* In3CuCa2 [P3m1, #156]: DFT-r2SCAN mean atomic volume 25 Å³/atom
* ScAgRb2F6 [Fm-3m, #225]: DFT-r2SCAN mean atomic volume 17 Å³/atom
* HfNi4Pd [F-43m]: DFT-r2SCAN mean atomic volume 13 Å³/atom
* PbSb2Te4 [R-3m]: r2SCAN+rVV10 mean atomic volume 33 Å³/atom
* Na2CuO2 [Immm]: DFT-r2SCAN mean atomic volume 13 Å³/atom
* SnPtSr [Pnma, #62]: r2SCAN+rVV10 mean atomic volume 24 Å³/atom; vs measured: volume = 23.97 Å³/atom (diffraction)
* sulvanite-type copper tantalum sulfide: DFT-r2SCAN mean atomic volume 21 Å³/atom
* FeSc6Te2 [P-62m, #189], ISPIN = 1: DFT-r2SCAN mean atomic volume 22 Å³/atom